DFT results

| compound | symmetry | case | theory | remark | result | measured |
|---|---|---|---|---|---|---|
| Ga₂MgN₂ | R3̄m, rhombohedral | - | a calculation of effective masses (r2SCAN on HSE06's structure, without spin-orbit coupling) | - | hole effective mass in the lightest direction 0.18 m₀; largest principal effective mass of holes 6.54 m₀; splitting between the top two valence bands at the VBM 0.81 eV; smallest vertical gap to the next band up among states near the conduction band edge 3.13 eV; closest approach in energy of the top valence band to the next lower band around the VBM 0.71 eV | - |
| Ge₂TeO₆ | P3̄1m, trigonal | - | DFT-HSE06 | - | calculated smallest direct gap 3.18 eV; theoretical density 6.27 g cm⁻³; energy above the convex hull of competing phases 132 meV/atom | - |
| Cu₂LuSrSb₂ | P3̄m1, trigonal | - | DFT-r2SCAN | - | average volume per atom 23.4 Å³ per atom | - |
| ZnAuVO4 | I-4 | - | DFT-HSE06 | - | calculated smallest direct gap 2.88 eV; calculated band gap including spin-orbit coupling 2.24 eV | - |
| CsBaAs | F-43m | - | DFT-HSE06 | - | calculated smallest direct gap 1.63 eV | - |
| KMnTe2 | I-4m2 | - | r2SCAN, from the Fermi surface | - | average plasma frequency ωp 2.39 eV | - |
| Bi₂Au₃K₂Cs | R3̄m, rhombohedral | - | DFT-HSE06 | - | calculated smallest direct gap 1.39 eV | - |
| Li2CoSi | F-43m | - | DFT-r2SCAN | - | magnetic moment 0.00 μB/atom | - |
| Bi₂CsClF₆ | Imm2, orthorhombic | - | DD-RSH-CAM with spin-orbit coupling | - | calculated bandgap difference (lowest direct − fundamental, DD-RSH-CAM) 0.20 eV | - |
| PdTlPS₄ | I4/mcm, tetragonal | - | r2SCAN+rVV10 | - | average volume per atom 26.7 Å³ per atom | - |
| GaLi₄Ge₃ | P4/mmm, tetragonal | - | DFT-r2SCAN | - | calculated Eg 0.00 eV | - |
| VTaH₃ | Cmme, orthorhombic | compare: mixture | PBE against the same mixture | - | PBE decomposition energy Ed (compound minus competing-phase mixture) 63 meV/atom | - |
| SnZnK₇Rb | P3m1, trigonal | - | DFT-r2SCAN | - | magnetic moment 0.00 μB/atom | - |
| sodium trifluoroberyllate | R3̄c, rhombohedral | - | r2SCAN+rVV10 | - | theoretical density 2.49 g cm⁻³; energy above the convex hull of competing phases 83 meV/atom; E_coh 4.81 eV per atom | - |
| Na₂BeN₄ | Aea2, orthorhombic | - | DFT-r2SCAN | without LO-TO splitting | maximum zone-center phonon frequency (no LO-TO splitting) 2152 cm^-1 | - |
| PtK₂As₂S₆ | P3̄, trigonal | - | DFT-HSE06 | - | calculated smallest direct gap 2.11 eV | - |
| antimonyl chloride | Pnma, orthorhombic | - | DFT-HSE06 | - | calculated smallest direct gap 3.18 eV | - |
| CdPbOCl₂ | P2₁/c, monoclinic | - | DFT-r2SCAN | - | E_form -1.39 eV per atom | - |
| Sr2ZnTeO6 | I4/m | - | r2SCAN+rVV10 | - | magnetic moment 0.00 μB/atom | - |
| GaGeSe | P6₃mc, hexagonal | - | HSE06 with spin-orbit coupling | - | calculated Eg 1.00 eV | - |
| CoScH₃ | Cmcm, orthorhombic | - | DFT-r2SCAN | - | magnetic moment 0.00 μB/atom | - |
| ZrRuAs | P-62m | - | DFT-PBEsol | - | magnetic moment 0.00 μB/atom | - |
| Mg₅Sc₃ | Im3̄m, cubic | - | DFT-r2SCAN | - | magnetic moment 0.00 μB/atom | - |
| beta-platinum dioxide | - | - | rev-vdW-DF2 | - | E_form -0.61 eV per atom | PtO2 (phase not stated): formation enthalpy -133.98 kJ/mol (298 K) |
| MnNiF₆ | R3̄, rhombohedral | - | DFT-r2SCAN | - | theoretical density 4.14 g cm⁻³; energy above the convex hull of competing phases -83 meV/atom; E_coh 4.17 eV per atom | - |
| KDP | Fdd2, orthorhombic | - | DD-r2SCANH | - | calculated Eg 10.37 eV | KH2PO4 (tetragonal paraelectric, I-42d): band gap 7.6 eV |
| demicheleite-(Cl) (BiSCl) | Pnma | - | r2SCAN+D4 | - | theoretical density 5.87 g cm⁻³; energy above the convex hull of competing phases -36 meV/atom | density 6.04 g/cm³ (298 K, X-ray) |
| MgThH₆ | R3̄m, rhombohedral | - | DFT-r2SCAN | - | average volume per atom 9.6 Å³ per atom | - |
| BAsH₄ | Amm2, orthorhombic | - | DFT-HSE06 | - | calculated smallest direct gap 5.73 eV | - |
| Ru₃Y₂Ge₅ | Ibam, orthorhombic | - | PBEsol, quasi-harmonic to first order | - | linear thermal expansivity α averaged from 300 K to 1000 K using the PBEsol functional 10.0 10⁻⁶/K; direction-averaged linear CTE at 300 K from PBEsol 9.5 10⁻⁶/K; thermodynamic Gruneisen parameter γth from PBEsol at T = 300 K 1.86; thermal pressure coefficient αK_T at 300 K (PBEsol) 4.22 MPa/K | - |
| SnKCsF₄ | Pnma, orthorhombic | - | an optimally tuned hybrid (PBE-based) | - | tuned short-range exact-exchange mixing parameter 43.1 %; mean-square spread of the Wannier orbital chosen for optimal tuning 4.76 Å² | - |
| Pd₂SrSi₂ | I4/mmm, tetragonal | - | DFT-PBEsol | - | bulk resistivity at room temperature 22.1 uOhm cm | - |